Simulation summary

GaNbO4 (gallium niobate) in No. 30 by r2SCAN+rVV10 → mean atomic volume 10.6 Å^3/atom; vs observed: GaNbO4 (C2): volume 12.59 Å³/atom (diffraction)
Cd3Mg3Se2Te4 in No. 156, under biaxial strain of +0.5% in the (0001) plane by r2SCAN meta-GGA → out-of-plane strain normal to (0001) -0.408 %
Hf2PtSSe3Te2 in No. 8, under biaxial strain of +2% in the (001) plane by M05 → calculated energy band gap 1.60 eV
ordered PbCdS1.5Te0.5 in No. 6, uniaxial strain ∥ [010]: +3% by HSE06 hybrid DFT → calculated energy band gap 1.77 eV
ordered CdS0.25Te0.25Se0.5 in No. 7 by Stillinger-Weber (force field) → transverse sound velocity v_t of the polycrystalline aggregate 2.301 km s⁻¹, Θ_D (elastic) 249.6 K
Cl2Fr2I4Mn in No. 139 by GGA-PBEsol → mean atomic volume 37.5 Å^3/atom
HfS2 in R-3m, +1% uniaxial strain along [0001], other dimensions held by vdW-DF-C09 → strain energy E_s 0.291 meV/atom, stress along the uniaxial loading direction (positive for tension) 0.400 GPa
ordered Si0.125Ge0.875 in No. 156 by HSE06 hybrid DFT → calculated energy band gap 0.69 eV
AuAlSeS in Pma2 by r2SCAN+D3(BJ) → mean atomic volume 23.7 Å^3/atom
AsGa2Ti6 in No. 189 by r2SCAN meta-GGA → basal-plane ρ_e-ph at 300 K 142.1 uOhm cm, ρ_ph(300 K) along c 20.72 uOhm cm, electron-phonon coupling parameter 0.393, mean free path l_e of conduction electrons at 300 K 3.494 nm
Ca2O6SbY in No. 146 by GGA-PBEsol → average electron effective mass 0.48 mₑ
Al2Mg2S3Te2 in No. 164 by rev-vdW-DF2 → elastic constant C13 12.70 GPa, elastic constant C33 53.31 GPa, elastic constant C44 13.63 GPa, Hill-averaged Poisson ratio 0.254
TaAl3 in P4/mmm by r2SCAN meta-GGA → elastic constant C13 46.40 GPa, elastic constant C33 223.9 GPa, elastic constant C44 42.84 GPa, Hill-averaged Poisson ratio 0.319, polycrystalline P-wave velocity 5.290 km s⁻¹, transverse sound velocity v_t of the polycrystalline aggregate 2.729 km s⁻¹
HfO5TeTiZr in No. 1 by r2SCAN+D3(BJ) → reciprocal of the direction-averaged inverse hole effective mass 1.190 mₑ
Hf3Se2 in No. 139 by HSE06 hybrid DFT → calculated energy band gap 0.00 eV
MnTe4Zn3 in No. 111, (110) biaxial strain, ε_∥ = +1.6%, ε_⊥ = 0 by r2SCAN meta-GGA → magnetic moment per atom 0.00 Bohr magnetons per atom